DFT results

rhombohedral BaAl$_{2}$HfO$_{6}$ in R32, rhombohedral; GGA-PBE (remark: without LO-TO splitting); top zone-centre optical mode: 729 1/cm
Au2Cu3NiSn2 in Pm; MACE-MPA-0 (machine-learned potential) (remark: without LO-TO splitting); top zone-centre optical mode: 168 1/cm
tetragonal YScInN$_{3}$ in I4mm, tetragonal; PET-OMAD-S (machine-learned potential) (remark: without LO-TO splitting); top zone-centre optical mode: 582 1/cm
monoclinic aluminum orthoniobate, -1.5% (001) biaxial strain; SevenNet-l3i5 (machine-learned potential) (remark: without LO-TO splitting); top zone-centre optical mode: 920 1/cm
Co3Pt4Sn4 in P3m1; SevenNet-0 (machine-learned potential) (remark: without LO-TO splitting); top zone-centre optical mode: 193 1/cm
Ta2MoHg in Fm-3m, at 8 GPa; PET-OMat-S (machine-learned potential) (remark: without LO-TO splitting); top zone-centre optical mode: 191 1/cm
rhombohedral ordered Ge$_{0.25}$Si$_{0.75}$ in R3m, rhombohedral; PET-OMAD-S (machine-learned potential) (remark: without LO-TO splitting); top zone-centre optical mode: 488 1/cm [observed: Ge0.25Si0.75 (diamond-type random alloy, Fd-3m): highest zone-centre phonon 502 cm⁻¹ (film, 300 K, Raman scattering)]
tetragonal zinc chromite (ZnCr$_{2}$O$_{4}$) in I4$_{1}$/amd, tetragonal; MACE-MPA-0 (machine-learned potential) (remark: doubtful; without LO-TO splitting); top zone-centre optical mode: 610 1/cm [observed: ZnCr2O4 (cubic normal spinel, Fd-3m): highest zone-centre phonon 684 cm⁻¹ (powder, 300 K, Raman)]
wurtzite MgO in P63mc, +1% biaxial strain in the (11-20) plane; GGA-PBEsol (remark: without LO-TO splitting); top zone-centre optical mode: 521 1/cm [observed: unstrained MgO (rocksalt, Fm-3m): highest zone-centre phonon 396.5 cm⁻¹ (single crystal, 295 K, infrared reflectance)]
rhombohedral ordered Hg$_{0.5}$Mg$_{0.5}$O in R3m, rhombohedral; SevenNet-l3i5 (machine-learned potential) (remark: without LO-TO splitting); top zone-centre optical mode: 522 1/cm
orthorhombic ordered Zr$_{0.5}$Ti$_{0.5}$Si in Pmmm, orthorhombic; PET-OMAD-S (machine-learned potential) (remark: without LO-TO splitting); top zone-centre optical mode: 367 1/cm
tetragonal Zr$_{4}$CBi$_{4}$ in I4/mmm, tetragonal; GGA-PBEsol (remark: without LO-TO splitting); top zone-centre optical mode: 441 1/cm